First-principles data

Q: What does PET-OMAD-S (machine-learned potential) give for CaCuPtSi2 in I-4m2 (+2.4% biaxial strain in the (001) plane) (remark: without LO-TO splitting)?
A: The highest zone-center phonon frequency is 401 cm-1.

Q: What does vdW-DF-cx give for HfTi2S6 in P-31m (-1% biaxial strain in the (0001) plane) (remark: without LO-TO splitting)?
A: The highest zone-center phonon frequency is 357 cm-1.

Q: What does DFT (PBEsol) give for NiCuGa in Amm2, no. 38 (remark: without LO-TO splitting)?
A: The highest zone-center phonon frequency is 328 cm-1.

Q: What does DFT (PBEsol) give for Nb4W in I4/m, no. 87 (+1.5% biaxial (001) strain at constant perpendicular cell length) (remark: without LO-TO splitting)?
A: The highest zone-center phonon frequency is 213 cm-1.

Q: What does optPBE-vdW give for AgBi3S6 in P-1 (-1.6% uniaxial strain along [010]) (remark: without LO-TO splitting)?
A: The highest zone-center phonon frequency is 318 cm-1.

Task: estimate the HSE06+D3 result for AgNCO in P2_1/m, no. 11 (remark: without LO-TO splitting).
Answer: highest zone-center phonon frequency 2306 cm-1
Experiment gives it a highest zone-centre phonon of 2152 cm⁻¹ (powder, FT-IR absorption).

Q: What does SevenNet-0 (machine-learned potential) give for Cu5Ge in R32, no. 155 (biaxially strained by +0.8% in the (0001) plane) (remark: without LO-TO splitting)?
A: The highest zone-center phonon frequency is 226 cm-1.

Task: estimate the MACE-MPA-0 (machine-learned potential) result for rock-salt scandium monoselenide in Fm-3m, no. 225 (+2% biaxial (001) strain at constant perpendicular cell length) (remark: without LO-TO splitting).
Answer: highest zone-center phonon frequency 192 cm-1

Q: What does DFT (PBEsol) give for ScGa2N3 in Imm2, no. 44 (lattice parameters set to ScIn2N3 values) (remark: without LO-TO splitting)?
A: The highest zone-center phonon frequency is 486 cm-1.

Q: What does MACE-MPA-0 (machine-learned potential) give for NbTaCo in Imma (on the lattice of NbTaV) (remark: without LO-TO splitting)?
A: The highest zone-center phonon frequency is 186 cm-1.

Q: What does DFT (PBEsol) give for niobium subcarbide (Nb2C) in P-3m1, no. 164 (+2.4% biaxial (10-10) strain at constant perpendicular cell length) (remark: without LO-TO splitting)?
A: The highest zone-center phonon frequency is 622 cm-1.

Task: estimate the DFT (PBEsol) result for Ca3Mg2Cu2As4 in P-3m1, no. 164 (remark: without LO-TO splitting).
Answer: highest zone-center phonon frequency 303 cm-1